DFT results

magnesia (Fm-3m, no. 225) was studied in rev-vdW-DF2, where its enthalpy of formation equals -2.90 eV/atom. In the lab, MgO (Fm-3m) shows a formation enthalpy of -601.7 kJ/mol, or -3.118 eV/atom (298 K, Kubaschewski thermochemical tables). Within vdW-DF2, manganese bismuth telluride (R-3m, no. 166) is found to have an elastic modulus C33 of 28.3 GPa, an elastic modulus C44 of 11.1 GPa and an elastic modulus C66 of 13.1 GPa. Bi2Ge3O9 (P63/m) was studied in BLYP, where its a equals 7.206 Å and its c lattice constant equals 10.407 Å. As measured, it has a = 7.006, c = 9.786 Å (diffraction). β-cadmium tellurite was studied in HSE06, where its volume per atom equals 15.3 A^3/atom. In the lab, it shows a volume of 14.95 Å³/atom (293 K, diffraction). scheelite-type strontium molybdate (I4_1/a, no. 88) was studied in revPBE+D3, where its enthalpy of formation equals -2.50 eV/atom. Experimentally, it has a formation enthalpy of -1549 kJ/mol (298 K, Kubaschewski's thermochemical tables). Within r²SCAN, iridium sesquisulfide (Pbcn, no. 60) is found to have a binding energy per atom relative to free atoms of 5.13 eV/atom. When it is measured, the cohesive energy is 5.06 eV per atom. Within r2SCAN+D3, 1T-ZrSe2 (P-3m1) (remark: the highest polar mode's) is found to have a νTO(Γ) of 252 cm^-1. wulfenite (lead(II) molybdate) (I4_1/a, no. 88) (on the r2SCAN structure) was studied in HSE06, where its calculated Eg equals 3.74 eV. C14 HfMn2 (P63/mmc) was studied in r²SCAN, where its volume per atom equals 15.8 A^3/atom. Measurements on HfMn2 (P63/mmc) find a volume of 14.79 Å³/atom (diffraction). fluorite-type strontium chloride (Fm-3m, no. 225) was studied in revTPSS, where its elastic modulus C33 equals 69.4 GPa, its elastic modulus C44 equals 10.0 GPa and its elastic modulus C66 equals 10.0 GPa. In the lab, SrCl2 (Fm-3m) shows a C44 of 9.45 GPa (fluorite, single crystal, 300 K, ultrasonic). dicalcium cuprate (Immm, no. 71) was studied in SCAN, where its orientation-averaged shear modulus G equals 72.2 GPa, its effective isotropic Young modulus Y equals 182 GPa, its Poisson's ratio of a randomly oriented polycrystal equals 0.262, its elastic modulus C11 equals 194 GPa, its elastic modulus C12 equals 39.5 GPa and its elastic modulus C13 equals 50.6 GPa. Ca5(PO4)3F (P63/m) was studied in PBEsol, where its a equals 9.343 Å and its c lattice constant equals 6.844 Å. As measured, it has a = 9.367, c = 6.882 Å (fluorapatite, powder). lithium metaborate (P2_1/c, no. 14) was studied in HSE06+D3, where its calculated Eg equals 7.72 eV. Experimentally, LiBO2 (P21/c) has an optical gap of 7.56 eV (vacuum-UV transmission cutoff). Within vdW-DF3-opt2, lanthanum sulfide (La3S4) (I-43d, no. 220) is found to have an enthalpy of formation of -2.32 eV/atom. In the lab, it shows a formation enthalpy of -401 kcal/mol (298 K). Within HSE06+D3, famatinite-type Cu3SbSe4 is found to have an orientation-averaged shear modulus G of 26.6 GPa, an effective isotropic Young modulus Y of 71.0 GPa, a Poisson's ratio of a randomly oriented polycrystal of 0.333, an elastic modulus C11 of 90.6 GPa, an elastic modulus C12 of 61.0 GPa and an elastic modulus C13 of 59.9 GPa. Experiment gives it a shear modulus of 19 GPa (298 K), a Young's modulus of 53 GPa (298 K) and a Poisson's ratio of 0.3 (polycrystal, 96.6% dense, 295 K, from measured sound velocities). Within PBE, enargite-type copper thiophosphate is found to have an enthalpy of formation of -0.28 eV/atom.